Au4Si (I-42m), -1.5% uniaxial strain along [110] / DFT (PBEsol) / volume: 17.5 A^3/atom
CaRu2GeAs (No. 107) / r²SCAN+SOC / volume: 18.0 A^3/atom
zirconium platinum selenide ZrPt2Se6 (No. 164) / rVV10 / volume: 23.3 A^3/atom
Na2Pt2P2SO7 (No. 8) / DFT (r2SCAN) / volume: 15.8 A^3/atom
magnesium mercury telluride MgHg2Te3 (No. 36) / DFT (r2SCAN) / volume: 34.9 A^3/atom
rubidium barium antimonide RbBaSb (No. 194) / DFT (r2SCAN) / volume: 40.6 A^3/atom
InGaPSb (R3m), +1.2% uniaxial strain along [0001] / WC / volume: 27.7 A^3/atom
ordered Mg0.75Cd0.25S0.25Se0.25Te0.5 (No. 8), pressurized to 1 GPa / PET-MAD-S 1.6 (machine-learned potential) / volume: 28.6 A^3/atom
titanium tungsten carbide Ti2W2C3 (No. 44) / DFT (PBEsol) / volume: 11.1 A^3/atom
gold phosphide Au3P2 (No. 115) / HSEsol / volume: 17.6 A^3/atom
CaYIr4 intermetallic (No. 216), +2% biaxial strain parallel to (001) / DFT (r2SCAN) / volume: 18.1 A^3/atom
Zr3Ir6Fe2Co intermetallic (No. 12) / hybrid DFT (HSE06) (remark: doubtful: the cell isn't fully relaxed) / volume: 15.4 A^3/atom
Sr2Ca intermetallic (No. 166) / hybrid DFT (HSE06) / volume: 53.0 A^3/atom
francium sodium chloride Fr2Na3Cl5 (No. 12) / HISS / volume: 31.1 A^3/atom
β-Sn, ε_[100] = -1.2%, uniaxial / DFT (PBEsol) / volume: 26.9 A^3/atom; vs measured: unstrained Sn (I41/amd): volume 27.06 Å³/atom (298 K, diffraction)
Sr2SnI6 (C2/m) / r²SCAN+rVV10 / volume: 43.9 A^3/atom